1. TiSn3S7Te [R3m], +0.75% biaxial strain in the (0001) plane: DFT (PBE) strain energy Es 0.478 meV/atom, mean in-plane stress (negative in compression) 0.478 GPa
2. Ge7Sn [Pmn21, #31]: DFT (PBEsol) compression modulus 63 GPa
3. rock-salt CaS [Fm-3m]: r²SCAN+D3(BJ) volume 22.8 Å^3/atom [observed: volume = 23.03 Å³/atom (diffraction)]
4. tungsten(VI) sulfide [P6/mmm, #191]: DFT-LDA N(E) within ~0.4 eV of EF 0.558 states/eV per atom
5. Pb2ZrTiO6 [Pmm2], -0.75% biaxial strain in the (001) plane: SCAN (remark: doubtful) hole effective mass (harmonic mean over directions) 0.530 m₀
6. HfWNb2N4 [P2/m, #10]: optB88-vdW N(E) within ~0.2 eV of EF 0.458 states/eV per atom
7. Al2PAs [F-43m, #216]: MACE-MPA-0 (machine-learned potential) ΔHf -0.55 eV per atom
8. Ba3Sc2O6 [I4/mmm, #139], cell parameters taken from Ba3In2O6: DFT-LDA theoretical smallest direct gap 1.935 eV
9. PbZnI4 [P3m1, #156]: PBE+D3(BJ) hole effective mass (harmonic mean over directions) 0.800 m₀
10. TiAl3C3 [P63/mmc], -1% biaxial strain in the (0001) plane: DFT (PBE) lattice strain perpendicular to the (0001) planes 0.565 %
11. InB2P3 [P3m1]: DFT (PBE) theoretical VBM–CBM gap 0.00 eV
12. TaNb2WC4 [Pmm2, #25], (001) plane strained biaxially by +4.5%: MACE-MPA-0 (machine-learned potential) volume 11.9 Å^3/atom